First-principles data

Formula; Symmetry; System; measured; Functional; Remark; Result
Si₇C; P-43m, No. 215; -; -; PET-OMat-S (machine-learned potential); -; ΔH_mix from the Fd-3m end members C and Si 160.6 meV per atom
Ag₃KSe₂; C2/m, No. 12; -; -; GGA-PBE; -; formation energy per atom -0.42 eV/atom
vacancy-ordered double perovskite cesium hexachlorotellurate(IV); Fm-3m, No. 225; (111) slab, 18.1 Å thick; -; HSE; -; calculated direct gap Eg,dir 3.634 eV
hcp Hf; P63/mmc; (10-10) surface, 8.3 Å film; Hf (P63/mmc): work function 3.53 eV (thermal work function, thermionic); r²SCAN; -; work function 3.85 eV
orthorhombic nickel monosilicide; Pnma, No. 62; -; formation enthalpy -0.435 eV/atom (298 K); GGA-PBEsol; doubtful: it includes the strain energy of another functional's geometry; formation energy per atom -0.57 eV/atom
ordered GaTe₀.₅Se₀.₅; R3m, No. 160; -; -; PBE+D3(BJ); doubtful: the gap is so narrow that the bands may be inverted; CBM effective mass 0.08 m_0
SnGe; F-43m; -; -; GGA-PBEsol; -; cell volume per atom 28.6 Å³ per atom
Sc3YAl2N6; C2; -; -; PET-OMat-S+D3(BJ) (machine-learned potential); -; formation energy per atom -1.71 eV/atom
elpasolite CoNaRb₂F₆; -; -; -; HSE; -; magnetic moment per atom 0.40 Bohr magnetons per atom
3R-MoS2; R3m; sheet, 4 layers; -; PET-MAD-S 1.6+D3(BJ) (machine-learned potential); -; cleavage energy 0.52 J m⁻²
ordered GeS₀.₅Se₀.₅; -; neutral S_{Se} in a sheet, 36-atom simulation cell; -; r²SCAN; -; electron affinity χ 3.17 eV
modderite (cobalt monoarsenide); -; -; a = 5.28 Å (orthorhombic MnP-type, 300 K, Pnma setting, powder XRD, on the paper's own axes); GGA-PBE; -; "a 5.264 Å; unit-cell edge length b 3.495 Å; c-axis length 5.860 Å"
KAlF4; I-4m2; -; -; HSE06@PBE; -; calculated band gap 8.63 eV
Ni2Al5; R-3m; -; -; MACE-MPA-0 (machine-learned potential); -; single-crystal elastic constant C44 43.71 GPa
α-quartz SiO2; P3221; Sb substituting for Si, 1 in 9; -; r²SCAN; -; "total spin magnetic moment of the cell 1 Bohr magnetons; maximum local spin moment 0.235 Bohr magnetons"
InSb₃Te₆; -; Bi_{Te} (site 5 of 6) in a sheet, 1 in every 12 substituted; -; PET-MAD-S 1.6 (machine-learned potential); -; substitutional energy 0.50 eV
HfTaNb2N4; P3m1; neutral Ta-on-Hf antisite, 32-atom cell; -; AM05; -; density of electronic states g(E) within roughly 0.4 eV on either side of the Fermi level 0.255 states/eV per atom
TaSiC2; P3m1; neutral C vacancy (site 4 of 6), 36-atom cell; -; GGA-PBE; -; density of electronic states g(E) within roughly 0.4 eV on either side of the Fermi level 0.308 states/eV per atom
NbWTe4; P-6m2; neutral Nb interstitial, 24-atom cell, from the pure elements; -; MACE-MPA-0 (machine-learned potential); doubtful: it includes the strain energy of another functional's geometry; formation energy 1.45 eV
silver monoiodide; I-4m2, No. 119; S_{I}, +3% (001) epitaxial strain, dopant fraction 1/16; -; HSE; doubtful; total spin magnetic moment of the cell 1 Bohr magnetons
1T'-molybdenum(IV) telluride; -; isolated sheet, 1L; -; MACE-MPA-0 (machine-learned potential); doubtful: it includes the strain energy of another functional's geometry; formation energy per atom -0.27 eV/atom
ZrHf₂CN₂; P-3m1, No. 164; -; -; r²SCAN; -; "a 3.239 Å; c-axis length 7.928 Å"
ordered Mg₀.₂₅Zn₀.₇₅O; P3m1, No. 156; N_{O} (site 1 of 4), 1 in every 16 substituted; -; SevenNet-l3i5 (machine-learned potential); -; substitutional energy 4.55 eV
Sc2In2GaN5; R3m; neutral In vacancy (site 2 of 2), 30-atom cell, from the pure elements; -; GGA-PBE; doubtful: it includes the strain energy of another functional's geometry; formation energy 3.74 eV
BiFe₂V₂Sb; P-4m2, No. 115; -; -; SevenNet-0 (machine-learned potential); -; cell volume per atom 17.0 Å³ per atom
scheelite-type ZnCaF₄; -; neutral V_{F}, relative to the pure elements, supercell of 24 atoms; -; GGA-PBE; -; formation energy 5.46 eV
4H hexagonal metallic silver; -; (0001) slab, 4.7 Å thick; Ag (Fm-3m): mean surface energy 1.12 J/m² (solid at melting point); GGA-PBEsol; -; surface energy 1.00 J m⁻²
ordered Hg₀.₂₅Mg₀.₇₅S₀.₅Se₀.₅; P3m1, No. 156; (11-20) slab, 4.1 Å thick; -; HSE06@PBE; -; calculated band gap 3.51 eV
Al₅Cu₃Ru₂; C2/m, No. 12; -; -; GGA-PBEsol; -; lowest zone-centre optic mode frequency (negative when imaginary) 85.58 cm⁻¹
O3-type sodium thiochromite; -; Br_{S}, 1 in every 14 substituted; -; r²SCAN; -; substitutional energy 0.82 eV
alpha-quartz BeF2; P3121; (0001) surface, 7.0 Å film; -; PW91; -; valence band maximum below the vacuum level 9.78 eV
CuIrRb₂Cs₂C₄; P3m1, No. 156; -; -; HSE03; -; calculated band gap 1.25 eV